First-principles data

- ReNaO3 in P2_1/m: r2SCAN total magnetic moment per atom 0.00 μ_B/atom
- triclinic WO3 in P-1: r²SCAN+rVV10 V/N 12.8 Å³/atom; vs experimental value: volume = 13.19 Å³/atom (diffraction)
- ZnCd2MgO4(110) slab in Imma: r2SCAN ionisation energy 4.85 eV
- K2Se2 in P-62m: r²SCAN+rVV10 total magnetic moment per atom 0.00 μ_B/atom
- Ba3P6O6N8 in P-3: r²SCAN+rVV10 total magnetic moment per atom 0.00 μ_B/atom
- Hg2Os2Hf3 in I4/mmm: r2SCAN V/N 19.0 Å³/atom
- Ni(NO3)2·2H2O in P2_1/c: r²SCAN+U+rVV10 modulus of rigidity (G) 21 GPa, elastic modulus (E) 53 GPa
- Cu2Pb6BaS8 in P4_332: HSE06 computed direct band gap 1.67 eV
- WV3O8 in Cmmm: r2SCAN V/N 10.3 Å³/atom
- CdGa4S7 in C2: HSE06 computed direct band gap 3.12 eV
- Ta5SeS2 in Pm: r²SCAN+D4 E_f -0.69 eV/atom
- GeS2 in P3_221: r²SCAN+rVV10 mass density 2.15 g/cm^3, E_hull (compound itself excluded from the hull) 66 meV atom⁻¹, E_coh 3.74 eV/atom; vs experimental value: GeS2 (orthorhombic, Fdd2): density = 2.94 g/cm³ (287 K); GeS2 (phase not stated): cohesive energy = 3.63 eV per atom (heats of formation)
- Tl2WO4 in P-1: r²SCAN+U computed direct band gap 2.85 eV, bandgap calculated with spin–orbit coupling (SOC) 2.63 eV
- Pd2LaCaSb in Imm2: r2SCAN modulus of rigidity (G) 26 GPa, elastic modulus (E) 70 GPa
- CaUZr22O24N16 in Pmm2: r²SCANh computed electronic band gap 3.00 eV
- BiGeTe3 in R-3: QSGW minimum vertical gap E_g,dir in qsGW 1.07 eV
- Co2MgCaNaGe2 in P4/nmm: PBEsol compression modulus 30 GPa
- Th2Ge2SiTe in Ama2: r2SCAN min. plasma freq. over all directions 0.49 eV, ħω_p (largest principal component) 2.44 eV, plasma frequency along the a axis 2.44 eV, plasma energy along the b direction 0.49 eV, ω_p,c 1.58 eV, r.m.s. velocity on the Fermi surface 3.27 10⁵ m/s
- V3Ni10Si in C2/m, (11-2) surface: r2SCAN E_vac − E_F 4.98 eV
- CaMn2O4 in Fdd2, compare: structure: LDA volume in the local-density approximation 11.05 Å³/atom, energy of formation ΔE_f (DFT-LDA) -2.258 eV/atom, highest LDA on-site magnetic moment 2.82 μ_B; vs experimental value: CaMn2O4 (Pbcm): volume = 10.89 Å³/atom (293 K, diffraction)
- Ge2TeSe in Pmc21: optB86b-vdW total magnetic moment per atom 0.00 μ_B/atom
- Ti2TaMo2Ru2 in Pnma: r2SCAN computed electronic band gap 0.00 eV
- TiTaCN in P63mc, (10-13) surface: r2SCAN surface energy σ 2.71 J/m2
- Sc4P3 in I-43d, point defect He_i: r2SCAN binding energy E_b of one inserted He atom -2.06 eV, change in cell volume induced by one extra helium atom 7.8 Å3, ΔM_tot of the cell on adding one He atom 1.91 μ_B